formula  space group  system  method  remark  result  experimental value
SnTeTl2  #122  -  LDA  without LO-TO splitting  highest optical phonon frequency at Γ 168 1/cm  -
Cd2S3TeZn2  #38  under an applied pressure of 4 GPa  HISS  -  theoretical band gap 1.5 eV  -
BaMgZn2  #225  -  HSE12s  -  density of states N(E) averaged over approximately E_F ± 0.2 eV 0.671 states/eV per atom; Fermi-surface average of v_F 4.178 10⁵ m/s  -
AlIn3Sc2Se6  #8  -  PBEsol  -  crystallographic density D_x 5.424 g/cm^3; mean nearest-neighbour distance 2.741 Å; cell parameter a 6.591 Å; b-axis lattice constant 11.42 Å; lattice constant c 7.922 Å; ∠(a, c) of the conventional cell 106.1 deg  -
Zr2Co2FeNi  C2/m  -  r2SCAN  -  formation enthalpy -0.3 eV atom⁻¹  -
In3N4Sc  #215  -  PBEsol  -  volume 15 Å3/atom  -
CaIr2ScTa  #119  -  HSE06  -  volume 21 Å3/atom  -
B4VZr  #191  -  AM05  doubtful: it includes the strain energy of another functional's geometry  formation enthalpy -0.9 eV atom⁻¹  -
WN (tungsten mononitride)  #8  -  r2SCAN  -  density of states N(E) averaged over approximately E_F ± 0.2 eV 0.113 states/eV per atom; ρ_0λ averaged over transport directions 42.57 10⁻¹⁶ Ω m²  -
CrV7  #139  ε_biax = +1.5% in the (001) plane  PBEsol  without LO-TO splitting  highest optical phonon frequency at Γ 282 1/cm  -
InAl4AsSb4  R3m  +1.5% uniaxial strain along [11-20]  PBEsol  -  volume 29 Å3/atom  -
CoB  Cmcm  -  optB88-vdW  -  volume 8 Å3/atom  CoB (Pnma): volume 7.86 Å³/atom (diffraction)
B2BaIrRh  #119  -  r2SCAN-L  -  density of states N(E) averaged over approximately E_F ± 0.2 eV 0.230 states/eV per atom  -
purple plague (AuAl2)  Fm-3m  +2.4% biaxial strain in the (001) plane, other dimensions held  PBEsol  -  theoretical band gap 0.0 eV  unstrained AuAl2 (Fm-3m): band gap 0 eV (a metal, no gap)
MoZn4Zr  #216  -  PBEsol+DMFT  -  largest persistent d-electron local moment in the paramagnet 0.229 μB; largest unscreened (instantaneous) d-shell local moment 1.796 μB; QP mass enhancement 1.124  -
CoKO2  #129  ε_biax = +2% in the (001) plane  HSE06  not the ground state  cell parameter a 3.882 Å; lattice constant c 7.876 Å; crystallographic density D_x 3.639 g/cm^3; mean nearest-neighbour distance 2.065 Å; shortest O–neighbor distance in the first coordination shell 1.717 Å; longest center-to-vertex distance in the O coordination polyhedron 2.068 Å  unstrained CoKO2 (tetragonal, P4/nmm): a = 3.81, c = 7.91 Å (powder diffraction), density 3.65 g/cm³ (powder, directly measured, not X-ray density)
hcp Pt  P63/mmc  -  r2SCAN  -  density of states N(E) averaged over approximately E_F ± 0.2 eV 1.689 states/eV per atom; Fermi-surface average of v_F 4.144 10⁵ m/s  -
NaInSiO4  I-4  -  PBEsol  doubtful  directionally averaged hole effective mass (harmonic mean) 6.268 mₑ  -
LaAuGa2  R-3m  -  LAK  -  density of states N(E) averaged over approximately E_F ± 0.2 eV 0.407 states/eV per atom; Fermi-surface average of v_F 6.364 10⁵ m/s  -
C4Hf3W  #221  -  LDA  -  formation enthalpy -0.8 eV atom⁻¹  -
HfTi2Fe3Al6  Imm2  on the lattice of HfTi2Ru3Al6  r2SCAN  without LO-TO splitting  highest optical phonon frequency at Γ 386 1/cm  -
InLaNSc2  #123  -  HISS  -  volume 21 Å3/atom  -
Hf2RhAu3  P4mm  +0.5% uniaxial strain along [110]  TM  -  volume 17 Å3/atom  -
fergusonite lutetium niobate  #15  -  PBEsol0+SOC  -  wavenumber of the lowest-lying optical phonon at the Brillouin zone centre (negative if imaginary) 116.4 1/cm  -